r2SCAN predicts that Ti (No. 191) has a basal-plane ρλ of 18.75 10⁻¹⁶ Ω m² and a ρλ product along [001] of 21.21 10⁻¹⁶ Ω m². PBEsol gives IrRu (No. 123) a basal-plane ρλ of 3.869 10⁻¹⁶ Ω m², a ρλ product along [001] of 4.050 10⁻¹⁶ Ω m², a VRH Poisson's ratio of 0.227, a longitudinal acoustic velocity (polycrystalline average) of 6.265 km/s, a polycrystalline shear wave velocity of 3.723 km/s and a ΘD (elastic) of 513.3 K. PBEsol predicts that alpha-Pt₂Si (+1% biaxial strain in the (001) plane) has a basal-plane ρλ of 16.97 10⁻¹⁶ Ω m², a ρλ product along [001] of 6.306 10⁻¹⁶ Ω m², a strain energy Es of 3.335 meV per atom and a ⟨σ∥⟩ (tension positive) of 3.209 GPa. PBEsol gives ε-TiH₂ a basal-plane ρλ of 15.72 10⁻¹⁶ Ω m² and a ρλ product along [001] of 13.47 10⁻¹⁶ Ω m². r2SCAN gives ordered Ta₀.₅Nb₀.₅Si (No. 187) a basal-plane ρλ of 12.73 10⁻¹⁶ Ω m² and a ρλ product along [001] of 8.070 10⁻¹⁶ Ω m². PBEsol predicts that Hf₂CB (No. 166) has a basal-plane ρλ of 8.767 10⁻¹⁶ Ω m² and a ρλ product along [001] of 17.32 10⁻¹⁶ Ω m². PBEsol predicts that fluorite-type Sn₂Pt (+3% uniaxial strain along [111]) has a basal-plane ρλ of 13.95 10⁻¹⁶ Ω m², a ρλ product along [001] of 13.07 10⁻¹⁶ Ω m², a strain energy Es of 4.720 meV per atom and a stress along the uniaxial loading direction (positive for tension) of 2.177 GPa. PBEsol gives α-Ta2C (P-3m1) a basal-plane ρλ of 24.29 10⁻¹⁶ Ω m² and a ρλ product along [001] of 21.50 10⁻¹⁶ Ω m². PBE predicts that CuAl (No. 156) has a basal-plane ρλ of 10.28 10⁻¹⁶ Ω m² and a ρλ product along [001] of 9.715 10⁻¹⁶ Ω m². r2SCAN predicts that D022-Ga₃Ti has a basal-plane ρλ of 14.00 10⁻¹⁶ Ω m² and a ρλ product along [001] of 15.23 10⁻¹⁶ Ω m². In experiments on Mg (P63/mmc), the Poisson's ratio is 0.29 (hcp, polycrystal), the longitudinal speed of sound is 5770 m/s (mean value), the transverse speed of sound is 3.05 km/s (polycrystal, 295 K) and the Debye temperature is 330 K (hexagonal). PBE predicts that hcp Mg (P63/mmc) has a basal-plane ρλ of 9.872 10⁻¹⁶ Ω m², a ρλ product along [001] of 9.025 10⁻¹⁶ Ω m², a VRH Poisson's ratio of 0.248, a longitudinal acoustic velocity (polycrystalline average) of 5.916 km/s, a polycrystalline shear wave velocity of 3.424 km/s and a ΘD (elastic) of 398.6 K. PBEsol predicts that Ta₂B (No. 164) has a basal-plane ρλ of 7.792 10⁻¹⁶ Ω m² and a ρλ product along [001] of 11.77 10⁻¹⁶ Ω m². r2SCAN predicts that ZrWN (P3m1) (on the lattice of ZrWC) has a basal-plane ρλ of 12.30 10⁻¹⁶ Ω m² and a ρλ product along [001] of 10.34 10⁻¹⁶ Ω m². r2SCAN predicts that TaN (P63mc) has a basal-plane ρλ of 46.89 10⁻¹⁶ Ω m², a ρλ product along [001] of 47.13 10⁻¹⁶ Ω m² and a relative energy E_rel vs. the WC-type polymorph of 430.5 meV per atom. r2SCAN predicts that rock-salt TaC (No. 225) (+0.8% biaxial strain in the (001) plane) has a basal-plane ρλ of 7.068 10⁻¹⁶ Ω m², a ρλ product along [001] of 7.056 10⁻¹⁶ Ω m², a strain energy Es of 3.357 meV per atom and a ⟨σ∥⟩ (tension positive) of 6.055 GPa. r2SCAN predicts that VTaC₂ (No. 164) (on the lattice of MoVC2) has a basal-plane ρλ of 7.579 10⁻¹⁶ Ω m² and a ρλ product along [001] of 9.051 10⁻¹⁶ Ω m². PBEsol gives B11 AgZr (No. 129) (at 6 GPa) a basal-plane ρλ of 11.21 10⁻¹⁶ Ω m² and a ρλ product along [001] of 14.98 10⁻¹⁶ Ω m². r2SCAN predicts that WVZrC₂ (No. 160) has a basal-plane ρλ of 15.75 10⁻¹⁶ Ω m², a ρλ product along [001] of 16.02 10⁻¹⁶ Ω m², a VRH Poisson's ratio of 0.251, a longitudinal acoustic velocity (polycrystalline average) of 6.728 km/s, a polycrystalline shear wave velocity of 3.880 km/s and a ΘD (elastic) of 556.6 K. PBEsol gives fcc Ir (No. 225) (-3% biaxial strain in the (001) plane) a basal-plane ρλ of 3.743 10⁻¹⁶ Ω m², a ρλ product along [001] of 3.239 10⁻¹⁶ Ω m², a strain energy Es of 61.67 meV per atom and a ⟨σ∥⟩ (tension positive) of -24.68 GPa. PBEsol gives WAlCO (No. 156) a basal-plane ρλ of 12.32 10⁻¹⁶ Ω m² and a ρλ product along [001] of 22.82 10⁻¹⁶ Ω m². PBEsol gives ZrIn (P4/nmm) (on the lattice of ZrAg) a basal-plane ρλ of 8.409 10⁻¹⁶ Ω m² and a ρλ product along [001] of 14.60 10⁻¹⁶ Ω m². PBEsol gives sudburyite (PdSb) (No. 194) (+1% biaxial strain in the (0001) plane) a basal-plane ρλ of 9.672 10⁻¹⁶ Ω m², a ρλ product along [001] of 10.28 10⁻¹⁶ Ω m², a strain energy Es of 2.194 meV per atom and a ⟨σ∥⟩ (tension positive) of 1.661 GPa. r2SCAN predicts that CuRuTi₂ (No. 99) has a basal-plane ρλ of 11.15 10⁻¹⁶ Ω m² and a ρλ product along [001] of 8.802 10⁻¹⁶ Ω m². r2SCAN predicts that Y₂C (No. 166) (+4.5% biaxial strain in the (0001) plane, other dimensions held) has a basal-plane ρλ of 21.80 10⁻¹⁶ Ω m², a ρλ product along [001] of 101.6 10⁻¹⁶ Ω m², a strain energy Es of 54.48 meV per atom and a ⟨σ∥⟩ (tension positive) of 7.697 GPa.